Simulation summary

DFT (PBEsol) run on calcite LuBO3 finished: volume = 11 Å³ per atom [experimental value: volume 11.31 Å³/atom (diffraction)]
MACE-MPA-0 (machine-learned potential) run on shandite-type Ni3Sn2S2, +1.2% [0001] uniaxial strain finished: volume = 16 Å³ per atom [experimental value: unstrained Ni3Sn2S2 (R-3m): volume 16.19 Å³/atom (diffraction)]
DFT (PBE) run on AlB2-type ScB2 in P6/mmm, No. 191 finished: volume = 10 Å³ per atom [experimental value: volume 10.08 Å³/atom (diffraction)]
PET-OMAD-S (machine-learned potential) run on As1 Na1 Zn1 in P4/nmm, No. 129 finished: volume = 20 Å³ per atom
DFT (PBE) run on spinel MgAl2Se4 finished: volume = 23 Å³ per atom
r2SCAN meta-GGA run on Ir, +1.2% [001] uniaxial strain finished: volume = 14 Å³ per atom [experimental value: unstrained Ir (Fm-3m): volume 14.15 Å³/atom (diffraction)]
DFT (PBEsol) run on Ca2 N2 Zn1 in I4/mmm, No. 139 finished: volume = 16 Å³ per atom [experimental value: volume 16.26 Å³/atom (diffraction)]
DFT (PBEsol) run on Ir3 Rh1 in P-6m2, No. 187 finished: volume = 14 Å³ per atom
DFT (PBE) run on B2 ScAg in Pm-3m, No. 221 finished: volume = 20 Å³ per atom [experimental value: volume 19.86 Å³/atom (diffraction)]
DFT-LDA run on rhombohedral Al4C3, +2.25% [0001] uniaxial strain finished: volume = 11 Å³ per atom [experimental value: unstrained Al4C3 (R-3m): volume 11.42 Å³/atom (diffraction)]
DFT (PBEsol) run on cubic K3Sb in Fm-3m finished: volume = 37 Å³ per atom [experimental value: volume 38.29 Å³/atom (diffraction)]
DFT-LDA run on B1 SrS, pressure: 8 GPa finished: volume = 23 Å³ per atom [experimental value: SrS (Fm-3m) at ambient pressure: volume 27.14 Å³/atom (diffraction)]
r²SCAN+D3(BJ) run on Janus SnSSe, +1% isotropic strain within the (0001) plane finished: volume = 25 Å³ per atom
PET-MAD-S 1.6+D3(BJ) (machine-learned potential) run on InGaAlN3 in P3m1, -0.8% biaxial strain in the (0001) plane finished: volume = 12 Å³ per atom
GFN1-xTB (tight binding) run on As1 B4 N3 in P-43m, No. 215 finished: volume = 8 Å³ per atom
r2SCAN meta-GGA run on hexagonal ZnSe finished: volume = 23 Å³ per atom [experimental value: volume 22.39 Å³/atom (diffraction)]